In experiments on NiWO4 (P2/c), the ordered moment is 2.25 μB (for Ni, by neutron diffraction, on a single crystal). At the WC level, wolframite nickel(II) tungstate (remark: not the ground state) shows a largest spin moment on one atom of 1.555 μB. According to PBEsol, a neutral C vacancy in ScCo2NiC in P4/mmm (30-atom cell, from the pure elements) has a defect formation energy of -0.35 eV. At the r²SCAN level, a (100)-oriented surface of tetragonal hafnium zirconium tantalum silicide (HfZrTa2Si2) in I4mm (3.8 Å thick layer) shows a mean distance to the nearest neighbour of 2.625 Å, a distance between the film's outermost nuclei of 1.987 Å and a shortest distance between two atoms of 2.607 Å. According to r²SCAN, lithium replacing copper (next to 2 Ag and 10 Cu) in orthorhombic NiAg2Cu5 intermetallic in Pmmm (sublattice concentration 1/20) has a density of states within about 0.4 eV of the Fermi level of 0.422 states/eV per atom. At the HSE06 level, a (001)-oriented surface of monoclinic VMo4 intermetallic in C2/m (8.0 Å thick layer) shows a density of states within about 0.2 eV of the Fermi level of 0.535 states/eV per atom. According to PET-OMat-S (machine-learned potential), zinc replacing indium (4-fold site) in orthorhombic Ba2Mg4In3Ga intermetallic in C222 (sublattice concentration 1/9) has a substitution energy of 0.38 eV. According to HSE06, monoclinic sodium gold lead selenide (NaAuPbSe2) in P2/c has a mean distance from Au to its 2 nearest neighbours of 2.420 Å. According to SOGGA11, nitrogen replacing oxygen (site 4 of 8) in monoclinic hafnium niobium titanium oxide (HfNb2TiO8) in Pm (sublattice concentration 1/16) (remark: doubtful: it includes the strain energy of another functional's geometry) has a substitution energy of 2.19 eV. According to HSE06, orthorhombic lutetium scandate in Pnma has a volume of 11.9 Å³ per atom. According to HSE06, tetragonal YTaAl intermetallic in P4/nmm has a calculated band gap of 0.00 eV. At the r²SCAN level, BaMgAgGe2 in I-4m2 shows an energy of formation of -0.48 eV per atom. At the r2SCAN+rVV10 level, a (11-20)-oriented surface of hexagonal titanium palladium germanide (TiPdGe) in P-6m2 (4.3 Å thick layer) shows a work function of 4.64 eV. At the LDA level, a substitutional molybdenum dopant in BC8 silicon (sublattice concentration 1/64) (remark: doubtful: the moment doesn't fit the electron count, so bands are partly filled on this k-mesh) shows a net spin moment of the cell of 1.75 μB and a largest spin moment on one atom of 1.021 μB. According to r²SCAN, phosphorus replacing tellurium (next to 4 Hg) in tetragonal mercury zinc telluride (Hg2ZnTe3) in I-4m2 (sublattice concentration 1/15) has a lattice constant a of 4.485 Å, a lattice constant c of 19.21 Å, a mean distance from the doped site to its 4 nearest neighbours of 2.469 Å and a change in volume per atom of -2.512 %. At the PBEsol level, a (010)-oriented surface of monoclinic silver manganese fluoride (Ag3MnF7) in Cm (7.1 Å thick layer) shows a largest spin moment on one atom of 2.472 μB. At the HSE06 level, a (101)-oriented surface of tetragonal strontium cobalt zinc phosphide (SrCoZnP) in P4/nmm (3.5 Å thick layer) shows a net moment of 0.36 μB per atom.